According to r²SCAN, As1 Ir1 Na1 O6 (space group P-31c) has a volume per atom of 12.3 A^3/atom.
According to r²SCAN, As2 Hf1 (space group I4/mcm) has a volume per atom of 19.4 A^3/atom.
According to r²SCAN, Ba1 Cu2 Se3 (space group P2_1/m) has a volume per atom of 23.8 A^3/atom.
According to r2SCAN+rVV10, Br2 Cl2 Ta1 (space group Immm) has a volume per atom of 26.6 A^3/atom.
At the r²SCAN level, Cu1 Fe1 Sb4 (space group P2/m) shows a volume per atom of 22.2 A^3/atom.
According to r²SCAN, Sc2Mg2Au3 (space group R-3m) has a volume per atom of 20.4 A^3/atom.
At the r²SCAN level, AlF3 (space group Cmmm) shows a volume per atom of 12.4 A^3/atom. Experiment gives AlF3 (R-3c) a volume of 10.92 Å³/atom (diffraction).
At the r2SCAN+U level, Fe1 Hf1 Li4 O6 (space group C2) shows a volume per atom of 9.3 A^3/atom.
At the r²SCAN level, Ni7 Rh2 Y3 (space group R-3m) shows a volume per atom of 14.8 A^3/atom.
At the r²SCAN level, Ag1 Ca2 Cu3 Sn4 (space group P-4m2) shows a volume per atom of 21.8 A^3/atom.
According to r²SCAN, C4 Nb3 Sc2 (space group C2/m) has a volume per atom of 12.9 A^3/atom.
At the r2SCAN+rVV10 level, Cs3 F1 Te1 (space group Pm-3m) shows a volume per atom of 38.5 A^3/atom.
According to r2SCAN+U, Ba1 F8 K2 U1 (space group I-4m2) has a volume per atom of 17.7 A^3/atom.
According to r²SCAN, matlockite-type TbOCl has a volume per atom of 17.0 A^3/atom.
According to r2SCAN+rVV10, Cs1 P2 S4 Sc1 Se3 (space group C2) has a volume per atom of 27.5 A^3/atom.
At the r2SCAN+U+rVV10 level, NaIn2VCl6 (space group Pnnm) shows a volume per atom of 25.5 A^3/atom.
At the r2SCAN+U level, Ag2CuF4 (space group Cmmm) shows a volume per atom of 13.2 A^3/atom.
According to r2SCAN+U+rVV10, Br3 I1 Mo1 (space group C2/m) has a volume per atom of 30.2 A^3/atom.
According to r²SCAN, Al2 Sr3 (space group Cmmm) has a volume per atom of 38.4 A^3/atom.
At the r²SCAN level, Ca9 Fe2 N8 (space group C2/m) shows a volume per atom of 17.1 A^3/atom.
According to r2SCAN+rVV10, Au1 In1 Te2 (space group P3m1) has a volume per atom of 32.4 A^3/atom.
According to r2SCAN+U, BaCuPuO5 (space group C2/c) has a volume per atom of 15.4 A^3/atom.
According to r²SCAN, KBe2ScF8 (space group C2/m) has a volume per atom of 14.4 A^3/atom.
At the r2SCAN+U level, Ca3 O12 Ti4 Y1 (space group Pm) shows a volume per atom of 11.2 A^3/atom.